Computed values

Crystal	Space group	System	Theory	Remark	Theoretical energy band gap [eV]	expt.
PbMg4SSe4	R3m	on the lattice of PbCd4SSe4	hybrid DFT (HSE06)	-	1.99	-
AgCl$_4$CoTl	I-4	parallel magnetic moments	hybrid DFT (HSE06)	-	3.77	-
Hg$_2$Mg$_2$S$_3$Se	R3m	-	DFT-PBEsol	-	0.22	-
Ga2CS	I-42d	on the lattice of Al2CS	hybrid DFT (HSE06)	-	2.47	-
C$_{14}$H$_{12}$N$_2$S$_4$	P-1	-	HSE06+D3(BJ)	-	1.60	-
BaIO$_6$Rh	P312	at a pressure of 10 GPa	hybrid DFT (HSE06)	doubtful: two programs disagree under PBEsol	3.97	-
TiMnO4	P21/c	-2% biaxial strain in the (001) plane	hybrid DFT (HSE06)	-	2.21	-
Co$_3$NbTi$_2$	Amm2	at a pressure of 10 GPa	DFT (r2SCAN)	-	0.00	-
SSn$_7$Te$_6$	C2/m	in the unit cell of Pb$_7$STe$_6$	mBJ	-	0.44	-
Al2SiSe	R-3m	-	TM	-	0.00	-
PtTe$_6$Ti$_2$	C2/m	at a pressure of 6 GPa	OFR2	-	0.00	-
cubic double perovskite Ba$_2$O$_6$WZn	-	-	hybrid DFT (HSE06)	-	4.28	-
Nb$_2$S$_8$TaW	Imm2	-	rev-vdW-DF2	-	0.00	-
AsBa$_2$Bi$_2$Ca$_2$Hg$_2$P	Cm	-	r²SCAN0	-	1.03	-
ClCr$_2$ISe$_2$	Pmm2	-	HSE12s	-	1.09	-
AlCuTe$_2$	Pm	-	ωB97X	-	5.32	AlCuTe2 (I-42d): band gap = 2.06 eV
GeO$_3$Zn	R-3c	-	DFT (r2SCAN)	-	2.51	-
AlGaO$_3$	C2/c	(001) biaxial strain, ε = +1.6%	DFT-PBEsol	-	2.81	AlGaO3 (alloy, R-3c): band gap = 6.45 eV (film, XPS energy-loss onset)
cubic F$_6$K$_2$Si	-	-	PBE0@PBE	-	10.59	optical gap = 9.6 eV (powder, 7.3 K, exciton peak in synchrotron VUV luminescence excitation spectrum)
BrC$_6$Cl$_4$NO	P2$_1$	-	HSE06+D3(BJ)	-	2.58	-
HfSe$_{10}$Sn$_4$	P-3m1	(0001) biaxial strain, ε = +0.75%	DFT (LDA)	-	0.41	-
SrYKSe3	Cmcm	-	hybrid DFT (HSE06)	doubtful: the cell's symmetry or starting geometry may have kept it from a lower structure	2.80	-
Al$_2$Ga$_3$InN$_6$	C222	-	DFT (r2SCAN)	-	2.24	-
TiZr2C2	Immm	-	HSE12	-	0.00	-